Within PET-OMat-S (machine-learned potential), InAl2N3 [P-3m1, #164] is found to have a C44 of 111.0 GPa, a ν_VRH of 0.233, a polycrystalline longitudinal elastic wave velocity vl of 7.967 km s⁻¹, a shear sound speed (polycrystalline) of 4.702 km s⁻¹ and a ΘD (elastic) of 721.7 K. TaTiSi2 [R-3m] was studied in MACE-MPA-0 (machine-learned potential), where its C44 equals 127.2 GPa, its ν_VRH equals 0.248, its polycrystalline longitudinal elastic wave velocity vl equals 5.580 km s⁻¹, its shear sound speed (polycrystalline) equals 3.230 km s⁻¹ and its ΘD (elastic) equals 420.8 K. wurtzite GaN was studied in PET-OMAD-S (machine-learned potential), where its C44 equals 87.39 GPa, its ν_VRH equals 0.263, its empirical-model Hv equals 15.47 GPa, its polycrystalline longitudinal elastic wave velocity vl equals 7.223 km s⁻¹, its shear sound speed (polycrystalline) equals 4.095 km s⁻¹ and its ΘD (elastic) equals 602.6 K. In experiments on it, the C44 is 105 GPa (wurtzite), the Poisson's ratio is 0.183 (298 K), the microindentation hardness is 10.2 GPa (wurtzite), the longitudinal speed of sound is 8 km/s (wurtzite), the transverse speed of sound is 4.44 km/s (from the single-crystal elastic constants) and the Debye temperature is 600 K (298 K). YGaAl2N4 [P-42m] was studied in SevenNet-0+D3(BJ) (machine-learned potential), where its C44 equals 72.14 GPa. Within MACE-MPA-0 (machine-learned potential), Sn2CdZnO6 [R3, #146] is found to have a C44 of 17.72 GPa, a ν_VRH of 0.374, a polycrystalline longitudinal elastic wave velocity vl of 5.127 km s⁻¹, a shear sound speed (polycrystalline) of 2.302 km s⁻¹ and a ΘD (elastic) of 331.7 K. Ta7ZrC8 [I4/mmm, #139] was studied in MACE-MPA-0 (machine-learned potential), where its C44 equals 190.7 GPa. TiPbO2Te [P4/mmm, #123] was studied in DFT (PBE) (remark: doubtful), where its C44 equals 12.13 GPa and its ν_VRH equals 0.320. GaIn2Sb3 [I-4m2, #119] was studied in DFT (PBEsol), where its C44 equals 29.63 GPa, its ν_VRH equals 0.284, its empirical-model Hv equals 3.440 GPa, its polycrystalline longitudinal elastic wave velocity vl equals 3.658 km s⁻¹, its shear sound speed (polycrystalline) equals 2.009 km s⁻¹ and its ΘD (elastic) equals 208.7 K.